First-principles data

When Pb2RuSnO6 (space group P4/mmm) is calculated with DFT-PBE, the atomic volume is 13 Å^3/atom. We ran DFT-PBEsol on MoW4NbC6 (space group #187) and found that its atomic volume is 10 Å^3/atom. When ZrHfSe4 (space group #119) is calculated with DFT-PBEsol, the atomic volume is 25 Å^3/atom. When Ni5CoFeMn (space group #25) ((001) biaxial strain, ε = +3.6%) is calculated with DFT-PBEsol, the atomic volume is 11 Å^3/atom. We ran DFT-PBEsol on ZrPdNi2Si4 (space group Pm) (+3% biaxial strain in the (001) plane) and found that its atomic volume is 14 Å^3/atom. We ran DFT-PBEsol on SnSiC2 (space group #156) (ordered P3m1 structure with 25% unlike-atom pairs) and found that its atomic volume is 13 Å^3/atom. When KLaHf2O6 (space group I-42m) (+1.5% uniaxial strain along [001]) is calculated with MACE-MPA-0+D3(BJ) (machine-learned potential), the atomic volume is 14 Å^3/atom. When InGaPSb (space group P3m1) is calculated with DFT-PBE, the atomic volume is 28 Å^3/atom. We ran MACE-MPA-0 (machine-learned potential) on ZrTiSi2 (space group #26) and found that its atomic volume is 16 Å^3/atom. Measurements on HgTe (F-43m) find a volume of 33.70 Å³/atom (diffraction). When rock-salt HgTe (space group #225) is calculated with DFT-PBEsol, the atomic volume is 27 Å^3/atom. When MgS (Fm-3m) is measured, the volume is 17.61 Å³/atom (diffraction). When B1 MgS is calculated with PBE+D3, the atomic volume is 18 Å^3/atom. When Ga2PAs (space group #25) is calculated with GFN1-xTB (tight binding), the atomic volume is 23 Å^3/atom. We ran DFT-PBE on In8N5P3 (space group #156) and found that its atomic volume is 19 Å^3/atom. As measured, unstrained CoLiF4 (P21/c) has a volume of 10.61 Å³/atom (diffraction). We ran SevenNet-l3i5 (machine-learned potential) on CoLiF4 (space group #14) (uniaxial [010] strain of +1%) and found that its atomic volume is 11 Å^3/atom. When ZnPd3 (space group #166) is calculated with PET-OMat-S (machine-learned potential), the atomic volume is 15 Å^3/atom. When SnBi (space group #225) (uniaxial [110] strain of +1%) is calculated with RPBE, the atomic volume is 33 Å^3/atom. When Ti3SrBa2O9 (space group #99) is calculated with DFT-r2SCAN, the atomic volume is 13 Å^3/atom. When HfW3C2 (space group P63/mmc) (-1% biaxial strain in the (0001) plane) is calculated with DFT-PBEsol, the atomic volume is 13 Å^3/atom. We ran DFT-PBEsol on In3AlAs4 (space group Cm) and found that its atomic volume is 27 Å^3/atom. When Hg2SSe (space group #156) ((0001) biaxial strain, ε = -1.2%) is calculated with DFT-PBE, the atomic volume is 28 Å^3/atom. When GeO2 (P42/mnm) is measured, the volume is 9.26 Å³/atom (diffraction). We ran PET-OMAD-S (machine-learned potential) on beta-quartz GeO2 and found that its atomic volume is 16 Å^3/atom. When W4Ge3Si5 (space group #8) is calculated with DFT-PBE, the atomic volume is 14 Å^3/atom. When unstrained NbO2 (I41/a) is measured, the volume is 11.59 Å³/atom (diffraction). We ran DFT-PBEsol on NbO2 (space group #141) ((001) biaxial strain, ε = -1.5%) and found that its atomic volume is 11 Å^3/atom. When Zr2TiHfO8 (space group #2) ((001) biaxial strain, ε = -1.5%) is calculated with DFT-PBEsol, the atomic volume is 12 Å^3/atom. We ran SevenNet-0 (machine-learned potential) on CuMgO3 (space group #148) and found that its atomic volume is 10 Å^3/atom. We ran DFT-PBEsol on Ti4WC5 (space group R-3m) and found that its atomic volume is 10 Å^3/atom. We ran DFT-r2SCAN on VLi4CO6 (space group #5) and found that its atomic volume is 10 Å^3/atom. We ran r2SCAN+D3(BJ) on AlBN2 (space group #115) ((110) biaxial strain, ε = +2%) and found that its atomic volume is 8 Å^3/atom. We ran DFT (LDA) on GeSb2S4 (space group #160) ((0001) biaxial strain, ε = -2.4%) and found that its atomic volume is 21 Å^3/atom. Experimentally, unstrained ZrO2 (Pca21) has a volume of 11.28 Å³/atom (diffraction). We ran DFT-PBEsol on ferroelectric orthorhombic ZrO2 (uniaxial [100] strain of -2.4%) and found that its atomic volume is 11 Å^3/atom. When Pb3Mg (space group #187) is calculated with PET-OMat-S (machine-learned potential), the atomic volume is 30 Å^3/atom. Measurements on Sn (I4/mmm) find a volume of 29.51 Å³/atom (diffraction). We ran PET-OMat-S (machine-learned potential) on bct Sn (space group I4/mmm) and found that its atomic volume is 28 Å^3/atom.